First-principles data

DFT (PBEsol) gives Au3Zn2 (space group Immm) an elastic-constant Debye temperature T_D of 183.0 K.
MVS predicts that NbRuNiAl (space group I-4m2) (pressure: 4 GPa) has a density of states within about 0.2 eV of the Fermi energy of 0.650 states/eV per atom and a ⟨v_F⟩ of 2.417 10⁵ m/s.
hybrid DFT (HSE06) predicts that Zr4GaSiC2 (space group P-6m2) has a lowest zone-center optical phonon frequency (negative if imaginary) of 76.90 cm^-1.
PET-OMat-S (machine-learned potential) predicts that LaCoNiP2 (space group I-4m2) (+1% (001) biaxial strain) (remark: without LO-TO splitting) has a maximum zone-center phonon frequency (no LO-TO splitting) of 327 cm^-1.
DFT (r2SCAN) gives B7P2Bi3Sb2 (space group R3m) (at 2.5 GPa) (remark: without LO-TO splitting) a maximum zone-center phonon frequency (no LO-TO splitting) of 767 cm^-1.
DFT (r2SCAN) predicts that La2TaNb3Rh4 (space group C222) has a density of states within about 0.2 eV of the Fermi energy of 0.605 states/eV per atom.
SevenNet-l3i5 (machine-learned potential) predicts that K4OCl2 (space group I4/mmm) has a V/N of 30.4 Å³ per atom.
mBEEF gives Ag2GaBS4 (space group I-4) a V/N of 18.9 Å³ per atom.
PET-OMAD-S (machine-learned potential) predicts that GaAl7Sb8 (space group P3m1) has a compression modulus of 51 GPa.
DFT (PBEsol) predicts that CuAg2Al3S6 (space group C2) (remark: doubtful) has an average high-frequency dielectric constant of 6.452 and a zero-frequency electronic refractive index (directional average) of 2.540.
hybrid DFT (HSE06) predicts that Al4SiC4 (space group P63mc) (+1% axial strain in the [1-100] direction) has a calculated minimum direct energy gap of 2.616 eV, an energy difference ΔE with respect to the unstrained lattice of 1.168 meV per atom and a σ (uniaxial, tension positive) of 3.348 GPa. Experimentally, unstrained Al4SiC4 (hexagonal wurtzite-type Al4SiC4, P63mc) has a smallest direct gap of 3.2 eV (phase modulated spectroscopic ellipsometry).
AM05 gives MgScGe2 (space group P4/mmm) a density of states within about 0.2 eV of the Fermi energy of 0.461 states/eV per atom.
EAM (force field) gives MgTi5 (space group P-6m2) (pressure: 10 GPa) a V/N of 17.0 Å³ per atom.
DFT (PBEsol) predicts that Mg6GeO8 (space group Fm-3m) (-3% (001) biaxial strain) has a lowest zone-center optical phonon frequency (negative if imaginary) of 203.8 cm^-1, an isotropic average of the lattice thermal conductivity tensor at 300 K of 16.97 W/m·K, an in-plane (⊥ c) lattice thermal conductivity at 300 K of 18.39 W/m·K, a κ_ph ∥ c at 300 K of 14.12 W/m·K and a direction-averaged lattice contribution to the thermal conductivity at 300 K with every element isotopically pure of 17.52 W/m·K.
GFN1-xTB (tight binding) gives Al3Ga2PAs4 (space group Imm2) (pressure: 0.5 GPa) a lowest zone-center optical phonon frequency (negative if imaginary) of 54.01 cm^-1.
SOGGA gives mercury(II) metavanadate (HgV2O6) (space group Amm2) (remark: doubtful) a hole eff. mass (directional harmonic avg.) of 2.732 m_e.